According to DFT-LDA, Al1 Ga1 In3 N2 P3 (space group Cm) (constrained to the In3AlGaN2As3 lattice) has a calculated E_gap of 0.00 eV. According to HSE06@PBE, Cd2 N4 Si1 Sn1 (space group Pc) (constrained to the Zn2SnSiN4 lattice) has a calculated E_gap of 2.28 eV. At the r²SCAN+rVV10 level, hexagonal GeSb2Te4 (space group R-3m) shows a calculated E_gap of 0.23 eV. According to r²SCAN, Cs1 In1 O6 Zr2 (space group P4/mmm) has a calculated E_gap of 0.46 eV. At the r²SCANh level, Ba2 O6 Pb1 Zr1 (space group P4/mmm) (external pressure of 8 GPa) shows a calculated E_gap of 3.13 eV. At the GGA-PBEsol level, ordered W0.5Mo0.5N (space group P3m1) (uniaxial strain ∥ [11-20]: +1.2%) shows a calculated E_gap of 0.00 eV. According to GGA-PBE, Au1 In2 Ni3 (space group P-6m2) has a calculated E_gap of 0.00 eV. According to PW91, Bi3 Ga2 In1 (space group P3m1) has a calculated E_gap of 0.00 eV. At the GGA-PBEsol level, zinc-blende CdS (space group F-43m) (-0.5% biaxial strain in the (110) plane) shows a calculated E_gap of 1.00 eV. In the lab, unstrained CdS (sphalerite, F-43m) shows a band gap of 2.4 eV. According to r²SCAN, Hf1 S1 Se1 (space group P3m1) has a calculated E_gap of 1.06 eV. According to vdW-DF-cx, Al5 In1 N6 (space group Cm) (biaxial ε∥ = -1.2%, (100) plane) has a calculated E_gap of 2.82 eV. According to HSE06@PBE, O6 Si2 Sn1 (space group C2) (biaxial ε∥ = -1.5%, (001) plane) has a calculated E_gap of 5.23 eV. According to PBE+D3(BJ), Se5 Te1 (space group P2) has a calculated E_gap of 0.20 eV. At the GGA-PBE level, O8 Ti3 V1 (space group Cm) (biaxial ε∥ = -0.5%, (001) plane) shows a calculated E_gap of 0.34 eV. According to HSEsol, Hf2 O8 Si1 Zr1 (space group Cmmm) has a calculated E_gap of 4.19 eV. According to LAK, SbBN2 (space group Pmmn) has a calculated E_gap of 0.00 eV. According to GGA-PBE, wurtzite CdTe (space group P63mc) has a calculated E_gap of 0.56 eV. Experimentally, CdTe (wurtzite, P63mc) has a band gap of 1.53 eV (nanostructure, micro-photoluminescence). At the WC level, monoclinic ZrO2 (space group P21/c) shows a calculated E_gap of 3.58 eV. Experimentally, it has a band gap of 5.3 eV. According to GGA-PBE, Ca1 O6 Pb1 Ru2 (space group P4/mmm) has a calculated E_gap of 0.00 eV. According to GW (G0W0@PBE), Al1 B1 N2 (space group P3m1) has a calculated E_gap of 5.60 eV. At the GW (G0W0@LDA) level, ordered CdS0.5Se0.5 (space group P-4m2) shows a calculated E_gap of 1.44 eV. At the PBE0@PBE level, Pb2ZrSnO6 (space group Amm2) (at 6 GPa) shows a calculated E_gap of 4.53 eV. At the GGA-PBEsol level, cubic PbHfO3 (space group Pm-3m) (external pressure of 16 GPa) shows a calculated E_gap of 2.40 eV. Experimentally, PbHfO3 (perovskite, Pbam) at ambient pressure has a band gap of 3.4 eV (optical measurement). According to GW (G0W0@PBE), CuAu-ordered Ga0.5Al0.5N (biaxial ε∥ = -1%, (001) plane) has a calculated E_gap of 4.16 eV.